First-principles data

compound & symmetry & system & theory & result & measured \\
\hline
epsilon-tellurium tetraiodide & - & - & BEEF-vdW & a 17.967 Å; c 12.519 Å & a = 16.12, c = 11.2 Å (tetragonal, X-ray diffraction) \\
Zn$_{3}$P$_{2}$S$_{8}$ & P$\bar{4}$n2 & structure relaxed at the r²SCAN level & B3LYP & theoretical band gap E$_{g}$ 3.88 eV & band gap 3.12 eV (optical) \\
Ca$_{5}$(BO$_{3}$)$_{3}$F & Cm & - & RPBE & average volume per atom 13.5 Å³/atom & volume 12.59 Å³/atom (diffraction) \\
Ca3WO6 & P21/c & - & vdW-DF3-opt2 & ΔH$_{f}$ -3.05 eV per atom & formation enthalpy -2933 kJ/mol (298 K) \\